DFT-PBEsol predicts that Cr2In [I4/mmm] has a calculated band gap of 0.00 eV.

PW91 gives rock-salt TiN [Fm-3m] (-2% uniaxial strain along [001]) a calculated band gap of 0.00 eV. When unstrained TiN (rock-salt (B1), Fm-3m) is measured, the band gap is 0 eV (a metal, no gap).

GW (G₀W₀@PBE) predicts that vacancy-ordered double perovskite cesium hexachlorotellurate ((001) biaxial strain, ε = +2%) has a calculated band gap of 4.35 eV. Experiment gives unstrained Cs2TeCl6 (Fm-3m) an optical gap of 2.51 eV (powder, optical absorption edge).

r²SCAN+rVV10 gives Y2Tl2S3O [Pm] (+2% biaxial strain parallel to (001), zero out-of-plane strain) a calculated band gap of 1.66 eV.

DFT-PBEsol gives Co2NiSi3 [P4/mmm] (using the RuCo2Si3 cell parameters) a calculated band gap of 0.00 eV.

HSE06@PBE gives Cd2SSe [Cm] (Cm order with 44% unlike pairs) a calculated band gap of 1.53 eV.

DFT-PBE gives beta-silicon nitride (under uniaxial strain of +3.6% in the [11-20] direction, other dimensions fixed) a calculated band gap of 4.23 eV. Measurements on unstrained Si3N4 (Fd-3m) find a band gap of 5.05 eV.

vdW-DF-cx predicts that Nb2TaZrN4 [R-3m] (pressurized to 8 GPa) has a calculated band gap of 0.00 eV.